Simulation summary

CuTaO3 [R-3c]
functional: r2SCAN+rVV10
formation energy per atom: -2.28 eV/atom

SnTa2Se4 [R3m]
functional: PBE
formation energy per atom: -0.71 eV/atom

PdAsP [P213]
functional: r2SCAN
formation energy per atom: -0.37 eV/atom

SmTaO4 [P2/c]
functional: r2SCAN
remark: 4f moments left out
magnetic moment per atom: 0.00 μB/atom

RhSeCl [P63mc]
functional: r2SCAN+rVV10
V/N: 20.8 Å³/atom

CuCrS2 [R3m]
functional: r2SCANh
r2SCANh band gap: 1.44 eV
offset of the lowest direct bandgap above the fundamental bandgap with the r2SCANh hybrid functional: 0.55 eV
expt.: CuCrS2 (R3m): band gap = 0.83 eV (nanostructure, UV-vis-NIR absorption)

NaCaTaS4 [Pnma]
functional: HSE06
theoretical Eg^dir: 3.66 eV

Rb3TaO4 [P-1]
functional: r2SCAN, of the electrons alone, at long wavelengths
refractive index anisotropy (Δn): 0.012
n: 1.618

schafarzikite-type MgSb2O4
functional: r2SCAN
remark: without LO-TO splitting
maximum zone-center phonon frequency (no LO-TO splitting): 751 1/cm

YPt3Ge [P4mm]
functional: r2SCAN
V/N: 18.8 Å³/atom

RuCuGa2 [P4/mmm]
functional: r2SCAN
V/N: 13.4 Å³/atom

Ti3NbAs2 [Immm]
functional: r2SCAN
V/N: 16.4 Å³/atom

LaI2Br [Cmcm]
functional: DD-r2SCANH with spin-orbit coupling
bandgap difference (lowest direct − fundamental, DD-r2SCANH): 0.20 eV

TbPdIn [P-62m]
functional: a learned potential, quasi-harmonic to first order, on a structure that the potential relaxed and DFT didn't
αL (directional avg., 300 K, ML potential): 11.4 ppm/K
mean linear thermal expansion coefficient from 300 to 1000 K predicted by a machine-learning potential: 11.6 ppm/K
average Grüneisen parameter at room temperature from a machine-learning potential: 1.78
αV KT (300 K, ML potential): 3.36 MPa/K
MLIP-predicted coefficient of thermal expansion αa at room temperature: 11.0 ppm/K
coefficient of thermal expansion in the b direction at room temperature calculated with a machine learning interatomic potential: 11.0 ppm/K

Ba2NI [R-3m]
functional: DD-r2SCANH with spin-orbit coupling
theoretical VBM–CBM gap: 2.36 eV

SrPbI4 [Pmc21]
functional: r2SCAN+rVV10
formation energy per atom: -1.32 eV/atom